DFT results

- Bi2Cd2Ba [#139]: r2SCAN meta-GGA shear modulus 10 GPa, Young's modulus 27 GPa
- Cs2NaSb [P63/mmc]: r2SCANh calculated least direct gap 1.20 eV, density 3.72 g/cm³
- SmFe2SiC [Cmcm]: DFT (PBE) formation energy -0.48 eV per atom
- CrNa2O4 [#227]: PBE+U net magnetic moment 0.00 μB per atom
- VFeRbO4 [#82]: r2SCAN+rVV10 calculated band gap 0.20 eV
- CrSCl [#216]: r2SCAN+rVV10 formation energy -1.27 eV per atom
- NiYAs [#216]: r2SCAN meta-GGA formation energy -1.03 eV per atom
- MoLiS2 [#2]: r2SCAN meta-GGA calculated band gap 1.18 eV
- MnVO5P [#15]: r2SCAN+rVV10 density 4.17 g/cm³, energy above competing phases 18 meV/atom, cohesive energy 5.74 eV/atom
- Ni-diopside (NiCaSi2O6): DFT (PBEsol) width W of the frontier d bands 0.50 eV, strongest hopping in the frontier d bands 0.080 eV, spread of the frontier d orbitals' levels 0.00 eV
- Ti3Fe2BeGe3 [Pmmn]: r2SCAN+rVV10 density 6.38 g/cm³, cohesive energy 5.01 eV/atom, states at Fermi level 0.48 per eV per atom
- UIr3 [Pm-3m]: DFT (PBE) net magnetic moment 0.00 μB per atom
- Na2Li2PbO4 [C2/m]: r2SCAN meta-GGA volume 12.6 Å³ per atom
- NaHF2 [#119], no spin: DFT (PBE) volume 16.8 Å³ per atom [measured: NaHF2 (R-3m): volume 11.98 Å³/atom (diffraction)]
- Y2CaTe4 [#166]: DFT (PBE) density 4.84 g/cm³, energy above competing phases 46 meV/atom, cohesive energy 4.31 eV/atom
- ThCaF6 [#174]: DD-r2SCANH with spin-orbit coupling excess of the least direct gap over the band gap by DD-r2SCANH 0.17 eV
- Ni2K3F10 [#47]: r2SCAN+U (remark: the magnetic order is undecided) largest atomic moment 0.78 μB, magnetisation 0.05 T, size of the spin polarisation at Fermi level 100 %, lead of parallel spins over the best other order 0.0 meV per magnetic atom
- Rh6Li5B4 [#123]: r2SCAN meta-GGA formation energy -0.51 eV per atom
- cubic diamond (C): r2SCAN meta-GGA density 3.54 g/cm³, cohesive energy 7.50 eV/atom [measured: density 3.53 g/cm³ (diamond, 298 K), cohesive energy 715 kJ/mol (diamond)]
- BiPb2SbO6 [#148]: r2SCAN meta-GGA electronic permittivity by r2SCAN 6.05
- TiCrB4 [Pmma]: r2SCAN meta-GGA density 4.85 g/cm³, energy above competing phases 9 meV/atom, cohesive energy 6.21 eV/atom, states at Fermi level 0.23 per eV per atom
- K2TaO4H [#8]: r2SCAN meta-GGA calculated band gap 2.86 eV
- CrPS3 [P63]: DFT (PBE) density 3.04 g/cm³, energy above competing phases 124 meV/atom, cohesive energy 3.71 eV/atom
- CoTaGe [#62], compare: structure: RPBE against the same structure energy in RPBE above the lower structure in its try's report 77 meV per atom
- Mn7ThO12 [P1]: r2SCAN meta-GGA volume 10.8 Å³ per atom
- VMnK2F6 [#225]: DFT (PBE) formation energy -2.60 eV per atom
- TlNa2KBr4 [#74]: r2SCAN+rVV10 density 4.15 g/cm³, energy above competing phases 23 meV/atom, cohesive energy 3.04 eV/atom
- KMnNO4 [R-3]: r2SCAN+U volume 13.0 Å³ per atom
- CrCoN2 [#115]: r2SCAN meta-GGA largest atomic moment 2.03 μB, magnetisation 0.24 T, size of the spin polarisation at Fermi level 16 %, lead of parallel spins over the best other order -155.9 meV per magnetic atom
- KBrO3 [#160]: diffusion Monte Carlo on cohesion (with LDA's fixed nodes, against r2SCAN+rVV10) correction by diffusion Monte Carlo to the cohesive energy -0.27 eV per atom
- NaOCN [#160]: DFT (PBE) bulk modulus 24 GPa
- MnCa3O4 [#12]: r2SCAN+U formation energy -2.94 eV per atom